When rhombohedral indium fluoride (InF3) (R-3c) is calculated with DFT-PBEsol, the formation energy is -2.50 eV/atom. Experiment gives it a formation enthalpy of -1189 kJ/mol.
We ran vdW-DF-cx on NaCl-type potassium iodide and found that its TO phonon at Γ is 101 cm⁻¹. When KI (Fm-3m) is measured, the zone-centre TO phonon is 98.2 cm⁻¹.
When trigonal BaCu2GeS4 (P3121) (with r2SCAN cell and atomic positions) is calculated with PBE0, the calculated band gap is 3.06 eV. In the lab, it shows a band gap of 2.47 eV (powder).
When tetragonal NaAlGe (P4/nmm) is calculated with MS2, the calculated band gap is 0.00 eV.